First-principles data

| compound | symmetry | system | functional | remark | result | experiment |
|---|---|---|---|---|---|---|
| PtN2O2 | R-3m | - | vdW-DF-cx | - | hole effective mass (harmonic mean over directions) 3.374 m₀ | - |
| ScRh2PtB | P4/mmm | - | HSE | doubtful: it includes the strain energy of another functional's geometry | ΔE_f -1.02 eV per atom | - |
| Pd3In7 | Im-3m | - | r²SCAN | - | length of lattice vector a 9.515 angstrom; mass per unit volume 8.659 g/cm³; average nearest-neighbor distance 2.793 angstrom | a = 9.428 Å (Ru3Sn7 type, grown from In flux, powder XRD) |
| Pd2AuIn4 | C2/m | - | SevenNet-l3i5 (machine-learned potential) | - | lowest ω_opt(Γ) (< 0 if imaginary) 45.78 1/cm | - |
| carbon dioxide (CO2) | P4_2/mnm | - | SevenNet-l3i5+D3(BJ) (machine-learned potential) | - | V/N 14.3 Å^3/atom | CO2 (Pa-3): volume = 14.82 Å³/atom (150 K, diffraction) |
| C4H6Cl10Ge4 | P-1 | - | HISS | - | calculated direct band gap 6.011 eV | - |
| Sb6SeS5 | P1 | - | r2SCAN+D3(BJ) | - | longest Se–X distance (X = first-shell neighbor) 3.099 angstrom | - |
| naphthalene (C10H8) | - | - | HSE06+D3 | - | calculated direct band gap 4.099 eV | band gap = 5.0 eV (lower end of the quoted range of measured gaps) |
| ZrTe5 | Cmcm | +0.75% uniaxial strain along [001] | PET-MAD-S 1.6+D3(BJ) (machine-learned potential) | - | V/N 33.4 Å^3/atom | - |
| Cs3TaO4 | Imm2 | - | LAK | - | V/N 26.3 Å^3/atom | - |
| Hf4ZrRh | P4/mmm | +0.5% uniaxial strain along [001] | LDA | - | DOS within ~0.2 eV of E_F 1.039 states/eV per atom | - |
| B3P2As | Pmm2 | at 4 GPa | SCAN0 | - | calculated bandgap energy 2.64 eV | - |
| Zr3InN2 | P6_3/mmc | at 12 GPa | GGA-PBEsol | - | DOS within ~0.4 eV of E_F 0.467 states/eV per atom | - |
| Ti3SiGe | Cmcm | - | r2SCAN+SOC | - | calculated bandgap energy 0.00 eV | - |
| Mo3Se2S2 | C2/m | - | GGA-PBEsol | - | V/N 17.0 Å^3/atom | - |
| Fe8GaP4 | I4/m | - | MACE-MPA-0 (machine-learned potential) | - | lowest ω_opt(Γ) (< 0 if imaginary) 101.5 1/cm | - |